DFT results

When GaAuCs<sub>2</sub>Cl<sub>6</sub> [Fm-3m] (in the Rb<sub>2</sub>AuGaCl<sub>6</sub> lattice) is calculated with DFT-r2SCAN, the computed band gap is 0.0 eV. We ran DFT-PBE on ordered W<sub>0.5</sub>Mo<sub>0.5</sub>N [P6<sub>3</sub>/mmc] (under uniaxial strain of +3% in the [1-100] direction, other dimensions fixed) and found that its computed band gap is 0.0 eV. When AlB2-type VB<sub>2</sub> (uniaxial strain ∥ [1-100]: +1.6%) is calculated with WC, the computed band gap is 0.0 eV. In the lab, unstrained VB2 (P6/mmm) shows a band gap of 0 eV (a metal, no gap). When cubic ZrBaO<sub>3</sub> is calculated with GW (G0W0 from PBE), the computed band gap is 4.6 eV. In the lab, ZrBaO3 (Pm-3m) shows a band gap of 5.3 eV (cubic perovskite). We ran DFT-HSE06 on alpha-quartz SiO<sub>2</sub> (-0.5% (0001) biaxial strain) and found that its computed band gap is 7.5 eV. Experimentally, unstrained SiO2 (quartz, P3121) has a band gap of 9.0 eV (approximate). When wurtzite GaP is calculated with GW (G0W0 from LDA), the computed band gap is 2.0 eV. Measurements on GaP (P63mc) find a band gap of 2.19 eV (nanostructure, film, 10 K, photoluminescence excitation). We ran PBE0@PBE on W3MoS8 [P-6m2] and found that its computed band gap is 2.0 eV. Measurements on Mo0.25W0.75S2 (alloy, P63/mmc) find an optical gap of 1.9 eV (1 layer, reflectance contrast at room temperature). When NiCuAl [P3m1] (+2.4% biaxial strain in the (10-10) plane) is calculated with DFT-PBEsol, the computed band gap is 0.0 eV. When LaYO3 [P3m1] (at 5 GPa) is calculated with vdW-DF-cx, the computed band gap is 4.0 eV. When ordered PbS<sub>0.125</sub>Se<sub>0.875</sub> [Amm2] is calculated with DFT-PBE, the computed band gap is 0.3 eV. We ran HSE06@PBE on Ga4Al4NP7 [Cm] (+2.4% shear strain between [001] and [010]) and found that its computed band gap is 0.9 eV. When FeRuBi<sub>2</sub>O<sub>6</sub> [R3] (+1% (0001) biaxial strain) is calculated with DFT-r2SCAN, the computed band gap is 0.0 eV. We ran DFT-r2SCAN on NbCd [Pmma] (+1% biaxial strain in the (001) plane, other dimensions held) and found that its computed band gap is 0.0 eV. When Zr<sub>2</sub>LiS<sub>4</sub> [C2/m] (-3.6% (100) biaxial strain, out-of-plane dimension fixed) is calculated with DFT-PBE, the computed band gap is 0.0 eV. When ZnGeO<sub>2</sub> [C2/m] is calculated with HSE06@PBE, the computed band gap is 2.5 eV. When FeNi [C2/m] (-0.75% (100) biaxial strain) is calculated with DFT-PBEsol, the computed band gap is 0.0 eV. We ran HSE06@PBE on Mg2CdZn3Se6 [P3m1] and found that its computed band gap is 2.0 eV. We ran DFT-HSE06 on a sheet of MoS2 (+2% biaxial strain in its plane) and found that its computed band gap is 1.9 eV. When alpha-B (+3.6% shear, axes [1-100] and [0001]) is calculated with PBE0@PBE, the computed band gap is 2.4 eV. As measured, unstrained B (β-rhombohedral, R-3m) has a band gap of 1.56 eV. We ran DFT-HSE06 on TlScCs<sub>2</sub>Cl<sub>6</sub> [Fm-3m] (-0.8% (001) biaxial strain) and found that its computed band gap is 4.5 eV. We ran HSE06+D3(BJ) on TaO2 [P63/mmc] and found that its computed band gap is 0.0 eV. Measurements on TaO2 (P42/mnm) find a band gap of 0.3 eV (film, spectroscopic ellipsometry). When Si<sub>2</sub>CSn [Pmm2] (at 10 GPa) is calculated with optB88-vdW, the computed band gap is 0.0 eV. We ran LDA (VWN) on Sn<sub>2</sub>Fe [Fmmm] and found that its computed band gap is 0.0 eV. We ran HSE03 on ordered PbS<sub>0.5</sub>Se<sub>0.5</sub> [Imma] and found that its computed band gap is 0.5 eV. In the lab, PbS0.5Se0.5 (alloy, Fm-3m) shows a band gap of 0.33 eV (300 K).